First-principles data

compound & symmetry & case & theory & remark & result & experiment \\
\hline
C$_{10}$H$_5$ClO$_3$ & P-1 & at 6 GPa & r2SCAN+D3(BJ) & - & electron effective mass m* 2.41 mₑ & - \\
LuSbO$_4$ & P2$_1$/c & - & r2SCAN & - & volume 12.1 Å^3/atom & - \\
LiTiPtGa & F-43m & - & r2SCAN & - & volume 14.2 Å^3/atom & - \\
MgHg$_5$S$_2$Te$_4$ & P3m1 & - & r2SCAN & - & volume 32.0 Å^3/atom & - \\
SrCuSF & P4/nmm & -3.6% uniaxial strain along [001] & PBEsol+D3(BJ) & - & electron effective mass m* 0.34 mₑ & - \\
HfSn$_4$Se$_{10}$ & P-3m1 & +1% biaxial strain in the (0001) plane, other dimensions held & r2SCAN+D3(BJ) & - & electron effective mass m* 0.49 mₑ & - \\
LiCuSe & P6$_3$/mmc & - & vdW-DF3-opt2 & - & hole conductivity effective mass (directional harmonic mean) 0.132 mₑ; Voigt–Reuss–Hill shear modulus 14.50 GPa; VRH Young's modulus 39.73 GPa; elastic constant C$_{11}$ 128.5 GPa; elastic constant C$_{12}$ 94.49 GPa & - \\
Rb$_2$TeCl$_4$Br$_2$ & I4/mmm & -1.6% uniaxial strain along [110] & TASK & - & calculated minimum direct energy gap 3.379 eV & - \\
Al$_4$Sb$_3$Se & Cmmm & on the lattice of Sc4Sb3Se & r2SCAN & - & calculated energy band gap 0.00 eV & - \\
dihafnium sulfide & P6$_3$/mmc & - & LDA & - & E$_{form}$ -1.27 eV atom⁻¹ & - \\
LuCoNiAs$_2$ & P4/nmm & on the lattice of LaCoNiAs2 & SOGGA & - & calculated energy band gap 0.00 eV & - \\
MgHf$_2$C & R3m & - & r2SCAN & - & theoretical density 8.958 g/cm³; average nearest-neighbour interatomic distance 2.512 Å; a-axis length 3.279 Å; c 23.50 Å; average of the 3 shortest interatomic distances from the Hf site 2.258 Å & - \\
CdGa$_4$Bi$_4$Se & R3m & at 2 GPa & r2SCAN & - & dilatation ΔV/V -4.081 % & - \\
Lu$_2$AsTe & P-3m1 & - & r2SCAN+SOC & doubtful: it includes the strain energy of another functional's geometry & total energy with respect to the P63/mmc-ordered phase 102.8 meV atom⁻¹ & - \\
Sn$_2$PtSe$_6$ & C2/m & -1% biaxial strain in the (001) plane & rev-vdW-DF2 & - & calculated energy band gap 0.00 eV & - \\
Bi2Sb2Se3Te3 & P2/m & - & rVV10 & - & minimum optical phonon frequency ω$_{min}$ at the Γ point (imaginary modes negative) 13.27 1/cm & - \\
KOsAlH6 & P312 & - & r2SCAN & doubtful & hole conductivity effective mass (directional harmonic mean) 6.229 mₑ & - \\
Hf$_6$CrSn$_2$ & P-62m & - & MS1 & - & R(589 nm) 52.10 %; RI at 589 nm 3.404; extinction coefficient κ (λ = 589 nm) 3.005; RI at 193 nm 1.765; extinction coefficient κ (λ = 193 nm) 2.160 & - \\
PAt$_3$ & R-3 & - & r2SCAN+D3(BJ) & - & E$_{form}$ -0.22 eV atom⁻¹ & - \\
Cr3Al4Ga4 & Cm & - & r2SCAN & - & E$_{form}$ -0.01 eV atom⁻¹ & - \\
Sr$_2$MgGa$_2$As$_4$ & C2/m & - & MACE-MPA-0 (machine-learned potential) & without LO-TO splitting & highest Γ-point phonon frequency 226 1/cm & - \\
C$_{18}$H$_{12}$CuS$_{12}$ & P-1 & +0.75% biaxial strain in the (010) plane & r2SCAN+D3(BJ) & - & a-axis length 6.411 Å; unit-cell parameter b 7.248 Å; c 12.12 Å; theoretical density 2.077 g/cm³; average nearest-neighbour interatomic distance 1.373 Å; shortest bond length from S to its first coordination sphere 1.708 Å & - \\
Cu$_2$InGaSe$_2$Te$_2$ & C2 & - & PBEsol & - & volume 25.5 Å^3/atom & - \\
delta-molybdenum mononitride & P6$_3$mc & at 20 GPa & PBEsol & - & average DOS within approximately ±0.4 eV of the Fermi level 0.401 states/eV per atom & - \\
Pt$_6$Cu$_3$AlIn$_2$ & C2/m & - & PBEsol & - & theoretical density 15.26 g/cm³; average nearest-neighbour interatomic distance 2.654 Å; a-axis length 9.292 Å; unit-cell parameter b 5.646 Å; c 6.731 Å; β angle of the conventional unit cell 94.46 degrees & - \\
BaSrHfS$_4$ & Cmmm & - & AK13 & doubtful & electron effective mass m* 0.35 mₑ & - \\
Ca4Cu8SnGeAs6 & I-42m & - & HSE03 & - & volume 18.3 Å^3/atom & - \\
AuMnS$_2$ & C2/c & - & PBEsol+DMFT & - & maximum dynamically screened moment of a d shell in the paramagnetic state 2.350 μ_B; largest instantaneous d-shell magnetic moment 2.766 μ_B & - \\
Hf5Ni3 & P4/mmm & - & r2SCAN & - & theoretical density 12.87 g/cm³; average nearest-neighbour interatomic distance 2.743 Å; a-axis length 3.158 Å; c 13.83 Å; mean radius of the first coordination shell around the hafnium site 2.998 Å & - \\
cesium uranate & I4/mmm & +2.25% biaxial strain in the (001) plane & PBE0+SOC & doubtful: the k-points may have missed a band edge, or a crossing of bands & calculated energy band gap 3.92 eV & - \\
CrSb2 & Pnn2 & -1% uniaxial strain along [100] & PBEsol & - & average DOS within approximately ±0.4 eV of the Fermi level 0.429 states/eV per atom; largest atomic spin magnetic moment 2.465 μ_B; ΔE vs. the undeformed cell 0.788 meV atom⁻¹; uniaxial stress (tension positive) -1.139 GPa & unstrained CrSb2 (Pnnm): ordered moment = 1.94 μB (for Cr, by neutron diffraction) \\
LaFe2Ga & P63/mmc & spins alternating (11-20) planes & r2SCAN & - & volume 20.3 Å^3/atom & - \\